DFT results

| Formula | Symmetry | System | lab value | Functional | Volume per atom [Å³ per atom] |
|---|---|---|---|---|---|
| orthorhombic CdPtSn2O6 | Cmmm | -0.75% uniaxial strain along [001] | - | DFT-HSE06 | 12.5 |
| L12 Mn3Pt | Pm-3m | +1.2% uniaxial strain along [110] | unstrained Mn3Pt (Pm-3m): volume = 14.08 Å³/atom (diffraction) | mBEEF | 15.3 |
| tetragonal InGa4Bi5 | I-4m2 | - | - | HISS | 32.5 |
| orthorhombic CaAg3Al2 | Cmmm | - | - | DFT (LDA) | 18.4 |